| compound | space group | system | expt. | functional | remark | result |
|---|---|---|---|---|---|---|
| monoclinic Pb4Se2TeS | Cm, monoclinic | - | - | HSE06 | - | density 7.956 g/cm³; mean distance to the nearest neighbour 3.027 Å; lattice constant a 14.57 Å; lattice constant b 4.387 Å; lattice constant c 7.599 Å; β of the conventional cell 99.84 ° |
| rhombohedral Sc2Te2S | R-3m, rhombohedral | - | - | vdW-DF-C09 | - | lowest optical phonon at the zone centre (negative if imaginary) 70.25 cm⁻¹ |
| tetragonal Zn2SSe | P-4m2, tetragonal | - | - | PBEsol | - | volume 21 Å³/atom |
| tetragonal YTeI | P4/nmm, tetragonal | - | - | HSE06 | - | calculated band gap 1.5 eV |
| trigonal Ga8P7As | P3m1, trigonal | - | - | PBEsol | - | volume 20 Å³/atom |
| monoclinic MoTa2CN2 | Pm, monoclinic | - | - | r²SCAN+D3(BJ) | - | density of states within about 0.2 eV of the Fermi level 0.162 states/eV per atom |
| tetragonal Pt-Cu-Ni compound Pt2Cu5Ni | I4/mmm, tetragonal | under biaxial strain of +2% in the (100) plane | - | HSE06 | - | volume 13 Å³/atom |
| rhombohedral Cd5STe4 | R3m, rhombohedral | +0.8% strain applied along the [1-100] axis | - | CHGNet 0.3.0 (machine-learned potential) | - | volume 34 Å³/atom |
| Y2ScAlO6 | R-3 | - | - | PBEsol | - | long-wavelength refractive index (mean over directions) 2.123; birefringence (extraordinary less ordinary index) -0.128 |
| monoclinic SnTeSe4 | C2/m, monoclinic | - | - | r²SCAN+D3(BJ) | - | mean distance from the Sn site to its 6 nearest neighbours 2.726 Å |
| delta′-niobium(III) nitride | P6_3/mmc, hexagonal | under biaxial strain of +1% in the (11-20) plane | - | HSE06 | without LO-TO splitting | top optical phonon 676 cm-1 |
| ε1-tricopper germanide | - | under biaxial strain of -0.75% in the (001) plane | - | PET-OMat-S (machine-learned potential) | - | lowest optical phonon at the zone centre (negative if imaginary) 97.14 cm⁻¹ |
| rhombohedral titanium niobium carbide (Ti3NbC2) | R-3m, rhombohedral | - | - | PBEsol | - | volume 13 Å³/atom |
| rhombohedral Sn2Si3C4Ge | R3m, rhombohedral | under 4.5 GPa pressure | - | r²SCAN | - | volume 14 Å³/atom |
| β-tellurium(VI) oxide | - | under 4 GPa pressure | TeO3 (R-3c) at ambient pressure: volume = 11.27 Å³/atom (diffraction) | PBEsol | - | volume 11 Å³/atom |
| LaIrSb2 | P4/nmm | - | - | PBEsol | - | density of states within about 0.2 eV of the Fermi level 0.570 states/eV per atom |
| trigonal Rh-Al-Sn compound Rh2Al2Sn | P-3m1, trigonal | - | - | PBEsol | - | bulk modulus 157 GPa |
| wurtzite-stannite CdCu2SiS4 | - | uniaxial strain ∥ [010]: +1.5%, transverse dimensions constant | - | r²SCAN | - | static permittivity 9 |
| tetragonal Al2CS | P-4m2, tetragonal | under 6 GPa pressure | - | M11 | - | calculated smallest direct gap 7.210 eV |
| hexagonal zinc telluride | P6_422, hexagonal | under biaxial strain of -2.4% in the (11-20) plane | - | PBEsol | - | lowest optical phonon at the zone centre (negative if imaginary) 41.51 cm⁻¹ |
| rhombohedral barium nickel silicide (BaNiSi2) | R3m, rhombohedral | - | - | SevenNet-0 (machine-learned potential) | - | shear modulus (Hill average) 10.84 GPa; Young's modulus (Hill average) 30.89 GPa; elastic constant C11 97.37 GPa; elastic constant C12 84.36 GPa; elastic constant C13 46.82 GPa; elastic constant C33 81.30 GPa |
| monoclinic HSbS2 | C2/m, monoclinic | - | - | PBEsol+D3(BJ) | - | volume 19 Å³/atom |
| gamma-CuTi-type AgTi | - | [100]–[001] shear strain: +2.4% | - | revTPSS | - | density of states within about 0.2 eV of the Fermi level 0.446 states/eV per atom; mean Fermi velocity 3.999 10⁵ m/s; energy relative to the unstrained cell 2.269 meV/atom; shear stress 1.802 GPa |
| In3Ga2As4Sb | R3m | - | - | r²SCAN | without LO-TO splitting | top optical phonon 250 cm-1 |
| SnGeSi2O8 | C2/m | - | - | PBEsol | - | hole mass (harmonic mean over directions) 1.309 m_e; shear modulus (Hill average) 145.5 GPa; Young's modulus (Hill average) 365.7 GPa; Poisson's ratio (Hill average) 0.257; longitudinal speed of sound in a polycrystal 8.897 km/s |
| tetragonal Mo2YLaB2N2 | P4mm, tetragonal | - | - | HSE12s | - | calculated band gap 0.0 eV |
| RbNa2As | Fm-3m | - | - | PET-MAD-S 1.6 (machine-learned potential) | - | bulk modulus 23 GPa |
| Au3Cu | Pm-3m | - | volume = 15.58 Å³/atom (diffraction) | MACE-MPA-0 (machine-learned potential) | - | volume 17 Å³/atom |
| tetragonal scandium gallium aluminum nitride (ScGaAl2N4) | P-42m, tetragonal | - | - | PBEsol | - | energy of formation -1.3 eV/atom |
| tetragonal IrV | - | under biaxial strain of +0.5% in the (100) plane | unstrained IrV (P4/mmm): volume = 14.00 Å³/atom (diffraction) | HSE06 | - | volume 14 Å³/atom |
| orthorhombic Al3P2As | Imm2, orthorhombic | under biaxial strain of +1% in the (100) plane | - | PET-MAD-S 1.6+D3(BJ) (machine-learned potential) | - | volume 21 Å³/atom |
| LiSnGaF6 | P312 | - | - | PBEsol | without LO-TO splitting | top optical phonon 512 cm-1 |